- stringhamite (CaCuSiO₄·H₂O): r²SCAN volume per atom 10 A^3/atom [expt.: volume = 10.56 Å³/atom (diffraction)]
- CsTa2(P3O10)(PO4)2 [P-1]: r²SCAN volume per atom 16 A^3/atom
- RbRuOsO6 [Imma]: r²SCAN volume per atom 14 A^3/atom
- hexagonal pentafluorophosphorane [#194]: r²SCAN+rVV10 volume per atom 12 A^3/atom
- RbCo(SO4)2 [C2/m]: r²SCAN+U volume per atom 14 A^3/atom
- C11H15N3O7 [P-1]: r²SCAN+rVV10 volume per atom 9 A^3/atom
- tetragonal NbVAl₂ [#139]: r²SCAN volume per atom 16 A^3/atom
- rhombohedral Sc₂Cu₅Zn₁₂ [#166]: r²SCAN volume per atom 14 A^3/atom
- tetragonal Li₃PaO₄ [#139]: r²SCAN volume per atom 11 A^3/atom
- hexagonal Cs₂Te₂ [#189]: r²SCAN+rVV10 volume per atom 52 A^3/atom
- monoclinic TlAlV₂O₈ [#12]: r²SCAN volume per atom 13 A^3/atom
- MgSc2Br6 [C2/m]: r²SCAN+rVV10 volume per atom 27 A^3/atom
- monoclinic FeRuBr₆ [#8]: r²SCAN+U+rVV10 volume per atom 27 A^3/atom
- orthorhombic Ca₇ZrN₆ [#72]: r²SCAN volume per atom 17 A^3/atom
- monoclinic Sc₂Pd₂Ga₃Ge [#8]: r²SCAN volume per atom 17 A^3/atom
- BaPt6Sb4 [I-42m]: r²SCAN volume per atom 22 A^3/atom